Calculated properties

compound, symmetry, case, method, remark, V/N [A^3/atom], experiment
K5ClI4, Immm, -, PET-MAD-S 1.6 (machine-learned potential), -, 41.5, -
Li2SrSnTe4, I-42m, -, LDA, -, 29.7, -
YbNi4Zn, F-43m, -, r2SCAN, doubtful, 12.9, -
YHfZr2, P4/mmm, -, r2SCAN, -, 24.8, -
ScNi2P2, I4/mmm, -, LDA, -, 12.5, -
platinum(II) sulfide (PtS), P4_2/m, +0.75% biaxial strain in the (001) plane, HSE06, -, 17.2, unstrained PtS (P42/mmc): volume 18.36 Å³/atom (diffraction)
BeZn4SeTe4, Imm2, -1.5% biaxial strain in the (001) plane, r2SCAN, -, 25.7, -
CaPtBr6, R-3, -, HSE06, -, 29.7, -
zirconium germanate (ZrGeO4), I4_1/a, at 15 GPa, PBEsol, -, 9.8, ZrGeO4 (I41/a) at ambient pressure: volume 10.41 Å³/atom (diffraction)
FePd2Cu, P4/mmm, -0.75% uniaxial strain along [001], HSE06, "doubtful: the cells may be in different spin or electronic states, so their differences needn't come from the stated change", 14.0, -
Li2NaTaS4, P-42m, -, r2SCAN+D3(BJ), -, 30.4, -
MgB2GeO6, R-3, +3% biaxial strain in the (11-20) plane, PBEsol, -, 9.2, -
MgZnSi2As4, I-4, -, LDA, -, 22.2, -
YTaN2, P6_3/mmc, -, MS-B86bl, -, 12.1, -
Y2GaAl, P4/mmm, -, LDA, -, 21.5, -
SrNiCuGa, R3m, -, HSE03, -, 20.4, -
Na3SbTe3, R3m, -, MACE-MPA-0 (machine-learned potential), doubtful: it relaxed to a cell whose proportions differ from the given one's by over 8%, 35.8, -
Ag2LaZn3, P6/mmm, -, r2SCAN-L, -, 19.5, -
SrAgAl2Si, Imm2, -, r2SCAN, -, 20.8, -
Ba2TaO4, I4/mmm, at 2 GPa, r2SCAN, -, 15.8, -
MgV4GaC2, P-6m2, -, r2SCAN+SOC, -, 12.5, -
InGa2AlN2As2, Pm, at 2 GPa, HISS, -, 16.7, -
SrMgZn2, Amm2, -, r2SCAN, -, 24.9, -
ScIr3B2, P6/mmm, -, PBEsol, -, 12.7, -